Calculated properties

According to DFT (PBEsol), β-CuCNS (space group R3m) has a theoretical direct gap E<sub>g</sub>,dir of 2.399 eV. When CuCNS (rhombohedral beta-CuCNS, R3m) is measured, the smallest direct gap is 3.84 eV (film, UV-vis absorption).
At the HSE12s level, CdSn4Se5 (space group I4/mmm) (remark: doubtful) shows a theoretical direct gap E<sub>g</sub>,dir of 0.572 eV.
At the HSE06 hybrid DFT level, Ga4Al2AsSb5 (space group C2) (+1% biaxial strain in the (001) plane, other dimensions held) shows a theoretical direct gap E<sub>g</sub>,dir of 0.969 eV, a directional harmonic mean hole mass ⟨1/m<sub>h</sub>*⟩⁻¹ of 0.127 m0, a strain energy E<sub>s</sub> of 2.157 meV atom⁻¹ and an average of the two in-plane principal stresses (tension taken as positive) of 1.319 GPa.
At the HSEsol level, ordered Cd<sub>0.5</sub>Zn<sub>0.5</sub>PbO<sub>2</sub> (space group Imm2) (at 2.5 GPa) shows a theoretical direct gap E<sub>g</sub>,dir of 2.322 eV.
According to optB88-vdW, AlZn<sub>2</sub>SbO<sub>6</sub> (space group R3) has a theoretical direct gap E<sub>g</sub>,dir of 1.640 eV.
At the HSEsol level, CdLaCuAsP (space group Cm) shows a theoretical direct gap E<sub>g</sub>,dir of 1.416 eV.
According to r2SCAN meta-GGA, Na<sub>2</sub>CdBr<sub>4</sub> (space group Cmmm) has a theoretical direct gap E<sub>g</sub>,dir of 3.773 eV.
At the DD-r2SCANH level, reidite (ZrSiO<sub>4</sub>) (at 8 GPa) shows a theoretical direct gap E<sub>g</sub>,dir of 7.121 eV and a median of the optical transition energies of 12.67 eV.